First-principles data

triclinic La<sub>4</sub>Co<sub>4</sub>O<sub>11</sub> [P1, #1] was studied in r²SCAN+U, where its volume equals 12.6 Å³/atom. Within r²SCAN+U, NiGaO(AsO4) [C2/c] is found to have a volume of 11.4 Å³/atom. rhombohedral Li<sub>3</sub>Ni<sub>6</sub>BeB<sub>2</sub> [R-3m, #166] was studied in r2SCAN meta-GGA, where its volume equals 10.8 Å³/atom. Within r2SCAN meta-GGA, hexagonal ordered Cs<sub>0.5</sub>K<sub>0.5</sub>Bi<sub>2</sub> [P6<sub>3</sub>mc, #186] is found to have a volume of 37.8 Å³/atom. Within r²SCAN+U, orthorhombic Mn<sub>2</sub>OF<sub>2</sub> [Pna2<sub>1</sub>, #33] is found to have a volume of 12.4 Å³/atom. Within HSE06 hybrid DFT, orthorhombic CsZnGaF<sub>6</sub> [Imma, #74] is found to have a volume of 15.6 Å³/atom. Within r2SCAN meta-GGA, NaMnAlAs2 [P-4m2] is found to have a volume of 24.4 Å³/atom. Within r2SCAN meta-GGA, LiAg2PS4 [I-42m] is found to have a volume of 21.3 Å³/atom. Within DFT (PBE), C14 CrBe<sub>2</sub> is found to have a volume of 9.0 Å³/atom. orthorhombic EuB<sub>2</sub>O<sub>4</sub> [Aea2, #41] was studied in r2SCAN meta-GGA, where its volume equals 12.2 Å³/atom. When EuB2O4 (Pbcn) is measured, the volume is 12.34 Å³/atom (diffraction). Within r2SCAN meta-GGA, tetragonal MgAlGe [P4/nmm, #129] is found to have a volume of 18.6 Å³/atom. Within r²SCAN+rVV10, TlSbF6 [R-3] is found to have a volume of 15.3 Å³/atom. orthorhombic Ca<sub>2</sub>NiSi<sub>2</sub> [Cmcm, #63] was studied in r2SCAN meta-GGA, where its volume equals 21.2 Å³/atom. hexagonal YZr<sub>3</sub>S<sub>6</sub> [P6<sub>3</sub>22, #182] was studied in DFT (PBE), where its volume equals 22.8 Å³/atom. Within r2SCAN meta-GGA, Ag3VO4 [P1] (no spin) is found to have a volume of 15.1 Å³/atom. When Ag3VO4 (C2/c) is measured, the volume is 14.55 Å³/atom (153 K, diffraction). hexagonal Ti<sub>3</sub>Ni<sub>3</sub>Si<sub>2</sub>B [P-62m, #189] was studied in DFT (PBE), where its volume equals 12.3 Å³/atom.